{"compound": "GeHfO4", "space_group": "P63mc", "method": "PBE", "formation energy [eV atom⁻¹]": -2.5}
{"compound": "Cd2STe", "space_group": "Pmn21", "method": "PET-OMAD-S (machine-learned potential)", "formation energy [eV atom⁻¹]": -0.5}
{"compound": "HfCoGa", "space_group": "P-62m", "method": "PET-OMat-S (machine-learned potential)", "formation energy [eV atom⁻¹]": -0.6}
{"compound": "monoclinic KO3Cl", "observed": "formation enthalpy = -0.82444 eV/atom (298.15 K)", "method": "BLYP", "remark": "doubtful: it includes the strain energy of another functional's geometry", "formation energy [eV atom⁻¹]": -0.7}
{"compound": "HfTa2C3", "space_group": "Immm", "method": "PBEsol", "remark": "doubtful: it includes the strain energy of another functional's geometry", "formation energy [eV atom⁻¹]": -0.8}
{"compound": "libethenite (HCu2PO5)", "observed": "formation enthalpy = -1384 kJ/mol (powder, 298.15 K, acid-solution calorimetry in 5 N HCl)", "method": "r2SCAN", "remark": "doubtful: it includes the strain energy of another functional's geometry", "formation energy [eV atom⁻¹]": -1.5}
{"compound": "BiSb3STeSe4", "space_group": "Cm", "method": "PBE+D3(BJ)", "formation energy [eV atom⁻¹]": -0.2}
{"compound": "TiNbRu4Al2", "space_group": "R-3m", "method": "r2SCAN", "remark": "doubtful: it includes the strain energy of another functional's geometry", "formation energy [eV atom⁻¹]": -0.8}
{"compound": "ScAlO3", "space_group": "R3c", "method": "PBE", "formation energy [eV atom⁻¹]": -3.2}
{"compound": "VSn3O8", "space_group": "Immm", "method": "LDA", "remark": "doubtful: it includes the strain energy of another functional's geometry", "formation energy [eV atom⁻¹]": -2.1}
{"compound": "In3GaPSb3", "space_group": "Amm2", "method": "MACE-MPA-0 (machine-learned potential)", "formation energy [eV atom⁻¹]": -0.1}
{"compound": "Sn12Si7Ge", "space_group": "Pm", "method": "optB88-vdW", "remark": "doubtful: it includes the strain energy of another functional's geometry", "formation energy [eV atom⁻¹]": 0.1}